{"formula": "Ta₇Ru", "sg": "I4/mmm", "xc": "r2SCAN", "cell volume per atom [Å³/atom]": 17}
{"formula": "InPS₃Se", "sg": "P1", "xc": "PBEsol", "cell volume per atom [Å³/atom]": 25}
{"formula": "MgIn₂", "sg": "I4/mmm", "xc": "r2SCAN", "cell volume per atom [Å³/atom]": 24}
{"formula": "1T-Nb2CS2", "sg": "P-3m1", "case": "at 0.5 GPa", "expt.": "Nb2CS2 (P-3m1) at ambient pressure: volume 15.82 Å³/atom (diffraction)", "xc": "BEEF-vdW", "cell volume per atom [Å³/atom]": 17}
{"formula": "HfHgGa₂", "sg": "P4/mmm", "xc": "HSE06", "cell volume per atom [Å³/atom]": 18}
{"formula": "Hf₃Ga₂", "sg": "P4/mbm", "xc": "r²SCAN+SOC", "cell volume per atom [Å³/atom]": 19}
{"formula": "C₁₈H₁₀Cl₂O₂Te₂", "sg": "P2₁/c", "xc": "HSE06+D3", "cell volume per atom [Å³/atom]": 13}
{"formula": "ZnS₂C₂Se₆F₆", "sg": "R3̄", "xc": "r²SCAN+D3(BJ)", "cell volume per atom [Å³/atom]": 20}
{"formula": "Hf₄ZrC₄", "sg": "I4/m", "xc": "PET-MAD-S 1.6 (machine-learned potential)", "cell volume per atom [Å³/atom]": 14}
{"formula": "ordered PbSnSe₀.₅S₁.₅", "sg": "Cmmm", "case": "-0.5% [001] uniaxial strain", "xc": "PBEsol", "cell volume per atom [Å³/atom]": 25}
{"formula": "Ti₂Ru₂CoCuAl₂", "sg": "P4̄m2", "case": "P4̄m2 ordering, 100% unlike pairs", "xc": "MACE-MPA-0 (machine-learned potential)", "cell volume per atom [Å³/atom]": 14}
{"formula": "Fe₃Pd₃Mn₂", "sg": "Pmmm", "xc": "PBEsol", "remark": "not the ground state", "cell volume per atom [Å³/atom]": 13}